| Crystal | Symmetry | Case | observed | Functional | Remark | Result |
|---|---|---|---|---|---|---|
| TaMo2CrN4 | P3m1, No. 156 | P = 6 GPa | - | GGA-PBE | doubtful | density of states within about 0.2 eV of the Fermi level 0.387 states/eV per atom |
| Ir2Cu3Al3 | C2/m, No. 12 | - | - | WC | - | density of states within about 0.2 eV of the Fermi level 0.305 states/eV per atom |
| hafnium silicon selenide | P4/nmm, No. 129 | biaxial ε∥ = +1%, (001) plane | - | GGA-PBEsol | - | strain normal to the (001) plane -0.823 % |
| clinopyroxene-type lithium metavanadate | - | -3% axial strain in the [001] direction | - | PET-MAD-S 1.6 (machine-learned potential) | - | energy relative to the unstrained cell 2.653 meV/atom; uniaxial stress, positive in tension -2.405 GPa |
| Au3Ag4In5 | P3m1, No. 156 | - | - | optB88-vdW | - | density of states within about 0.4 eV of the Fermi level 0.334 states/eV per atom |
| AlNO4 | P3_121, No. 152 | - | - | GGA-PBE | doubtful | hole mass (harmonic mean over directions) 6.748 m_e |
| copper(II) selenide | Pmmn, No. 59 | lattice fixed to that of CuTe | - | r2SCAN+D3(BJ) | - | mean distance to the nearest neighbour 2.431 Å; mean distance from the Se site to its 4 nearest neighbours 2.459 Å |
| Ni3Fe | C2/m, No. 12 | biaxial ε∥ = -0.5%, (001) plane | - | GGA-PBE | - | longest distance from Fe to its first shell of neighbours 2.512 Å; strain normal to the (001) plane 0.488 % |
| GeSi2O6 | C222, No. 21 | biaxial ε∥ = +2%, (100) plane | - | rigid-ion Morse (force field) | - | volume 15.2 Å³ per atom |
| SbB3N4 | Pmm2, No. 25 | lattice fixed to that of AlB3N4 | - | r²SCAN | - | density of states within about 0.2 eV of the Fermi level 0.277 states/eV per atom |
| GaAlBN3 | P3m1, No. 156 | P = 10 GPa | - | PET-MAD-S 1.6 (machine-learned potential) | - | volume 8.9 Å³ per atom |
| HfZrTiN3 | P3m1, No. 156 | biaxial ε∥ = +0.75%, (0001) plane | - | GGA-PBEsol | - | density of states within about 0.2 eV of the Fermi level 0.345 states/eV per atom; energy relative to the unstrained cell 1.650 meV/atom; mean in-plane stress, positive in tension 3.470 GPa |
| GaAlAsSb | P3m1, No. 156 | +3.6% axial strain in the [1-100] direction | - | LDA | - | volume 25.7 Å³ per atom |
| ordered Sc0.5In0.5N | P4/mmm, No. 123 | - | - | LDA | - | bulk modulus 208 GPa |
| MgCa2TeO6 | Fm-3m | - | - | r²SCAN | - | lowest optical phonon at the zone centre (negative if imaginary) -214.8 cm⁻¹ |
| Ta3NbN4 | C2 | +2.25% shear strain between [010] and [100] | - | GGA-PBEsol | - | computed band gap 0.46 eV |
| wurtzite indium nitride | - | - | band gap 0.7 eV (photoluminescence) | TASK | - | computed smallest direct gap 0.372 eV |
| ordered Mg0.5Zn0.5Cl2 | C2/m, No. 12 | biaxial ε∥ = +1.6%, (100) plane | - | PBEsol+D3 | doubtful | hole mass (harmonic mean over directions) 1.010 m_e |
| hafnium silicate | P-6m2, No. 187 | biaxial ε∥ = -1%, (10-10) plane | unstrained HfSiO4 (I41/amd): highest zone-centre phonon 1018 cm⁻¹ (Raman spectroscopy) | r²SCAN | without LO-TO splitting | top optical phonon 1214 cm⁻¹ |
| Mo2S3Se | - | sheet, +2% biaxial strain in its plane | - | PET-OMat-S (machine-learned potential) | - | energy relative to the unstrained cell 10.81 meV/atom; mean in-plane stress, positive in tension 2.807 N/m |
| ordered Ga0.4Al0.6Sb | Imm2, No. 44 | - | - | rSCAN | - | mean electron mass 0.17 electron masses |
| SbVAs2Cl2 | P-6m2, No. 187 | lattice fixed to that of SbVAs2Br2 | - | PBE+D3(BJ) | - | net moment 0.14 μB per atom |
| Ru2Co2PdNi3 | Pmm2 | - | - | PW91 | - | net moment 0.68 μB per atom |
| In2AlN3 | Cmc2_1, No. 36 | biaxial ε∥ = -1.6%, (100) plane | - | GGA-PBE | - | longest distance from In to its first shell of neighbours 2.182 Å; strain normal to the (100) plane 1.271 % |
| Rb2PtS2 | Immm | -3% biaxial strain in the (001) plane | - | HSE06@PBE | - | computed smallest direct gap 3.064 eV |
| Ta2Pt2SSe7 | Pm, No. 6 | - | - | optB88-vdW | doubtful: it includes the strain energy of another functional's geometry | energy of formation -0.56 eV per atom |
| HfSnSSe3 | P3m1, No. 156 | biaxial ε∥ = +1%, (0001) plane | - | TPSS | - | mean electron mass 0.40 electron masses |
| LiGaAs2O7 | C2 | - | - | HSE06 | - | computed band gap 4.73 eV |
| Pb2MnN2 | I4/mmm, No. 139 | - | - | GGA-PBEsol | doubtful: it includes the strain energy of another functional's geometry | energy of formation 0.59 eV per atom |
| Li8VO6 | R-3, No. 148 | biaxial ε∥ = -2%, (0001) plane | - | SCAN | - | computed band gap 0.00 eV |
| Sn2Ge2Se5S3 | - | 2D form, -1.2% in-plane biaxial strain | - | GGA-PBE | - | hole mass (harmonic mean over directions) 0.343 m_e |
| HfVSe4 | P2/m, No. 10 | - | - | GGA-PBEsol | - | net moment 0.19 μB per atom |